Simulation summary

Q: What does PBE give for MgGeN2 [P3m1]?
A: The K_0 is 129 GPa.

Task: estimate the optB88-vdW result for Bi2Sc2S3Te3 [Cm].
Answer: K_0 34 GPa

Q: What does PBE give for Fe5PtNi4 [Pmmm, #47]?
A: The K_0 is 190 GPa.

Q: What does MACE-MPA-0 (machine-learned potential) give for Nb2MnSi6 [C222, #21]?
A: The K_0 is 185 GPa.

Q: What does r2SCAN give for RuRh3 [Pm-3m, #221]?
A: The K_0 is 297 GPa.

Q: What does PBEsol give for HfTiN [Cmmm]?
A: The K_0 is 211 GPa.

Task: estimate the GFN1-xTB (tight binding) result for ordered AlAs0.25P0.75 [Pm-3m, #221].
Answer: K_0 90 GPa

Task: estimate the SevenNet-l3i5+D3(BJ) (machine-learned potential) result for SnGeSi2O8 [P1, #1].
Answer: K_0 22 GPa

Q: What does SevenNet-0 (machine-learned potential) give for InAlPAs [P3m1, #156]?
A: The K_0 is 65 GPa.

Q: What does SevenNet-l3i5 (machine-learned potential) give for Gd2LuScO6 [P2_1/c, #14]?
A: The K_0 is 152 GPa.

Experiment gives Nb (Im-3m) a bulk modulus of 171 GPa (isothermal, diamond anvil cell XRD).
Q: What does PBEsol give for Nb [Im-3m]?
A: The K_0 is 183 GPa.

Q: What does PET-OMat-S+D3(BJ) (machine-learned potential) give for Sn3GeS4Se4 [P3m1, #156]?
A: The K_0 is 36 GPa.

Q: What does PET-OMAD-S (machine-learned potential) give for Al5In3P4As2Sb2 [Cm, #8]?
A: The K_0 is 63 GPa.

Experimentally, PbCrO4 (P21/c) has a bulk modulus of 57 GPa (powder, 295 K, X-ray diffraction in a diamond cell).
Task: estimate the MACE-MPA-0 (machine-learned potential) result for PbCrO4 [Cmmm, #65].
Answer: K_0 145 GPa

Task: estimate the PBEsol result for CdP2 [I4122].
Answer: K_0 54 GPa

Task: estimate the PET-MAD-S 1.6 (machine-learned potential) result for Al12Sb3PAs8 [Cm, #8].
Answer: K_0 63 GPa

Task: estimate the SevenNet-0 (machine-learned potential) result for Cr2MoB12 [Immm, #71].
Answer: K_0 246 GPa

Task: estimate the PET-MAD-S 1.6 (machine-learned potential) result for AuCuSn2 [Pnnm, #58].
Answer: K_0 82 GPa

Q: What does PET-MAD-S 1.6 (machine-learned potential) give for Ba2SrSc2S6 [I4mm, #107]?
A: The K_0 is 52 GPa.

Task: estimate the r2SCAN result for ordered Sn0.75Si0.25O2 [P2/m, #10].
Answer: K_0 229 GPa

Q: What does PET-OMat-S (machine-learned potential) give for RuNiAl2 [P4/mmm, #123]?
A: The K_0 is 170 GPa.

When BaSe (Fm-3m) is measured, the bulk modulus is 43 GPa (high-pressure x-ray diffraction).
Task: estimate the PET-OMat-S (machine-learned potential) result for NaCl-type BaSe.
Answer: K_0 35 GPa

Q: What does PET-OMat-S (machine-learned potential) give for SnSi2Ge3 [I-4m2, #119]?
A: The K_0 is 60 GPa.

Q: What does MACE-MPA-0+D3(BJ) (machine-learned potential) give for Bi4SSeTe4 [C2/m, #12]?
A: The K_0 is 36 GPa.